Hf2Zr2N3 (R3m) was studied in PBE, where its density of states within about 0.2 eV of the Fermi level equals 0.645 states/eV per atom.

Within HSE06@PBE, zinc sulfide (ZnS) (Cm, No. 8) is found to have a computed widest gap near the Fermi level of 3.351 eV and a computed gap between filled and empty levels of 3.351 eV. Experimentally, ZnS (zinc blende, F-43m) has a band gap of 3.68 eV (direct, bulk).

CuPt-ordered In₂AsSb (112̄0) (8.9 Å film) was studied in PBEsol+D3, where its computed band gap equals 0.81 eV. As measured, InAs0.50Sb0.50 (alloy, zinc blende, F-43m) has a band gap of 0.11 eV (film, 5 K, magneto-infrared transmission).

ZrSnS2Se2 (P2/m) was studied in PBE+D3(BJ), where its energy of formation equals -0.94 eV per atom.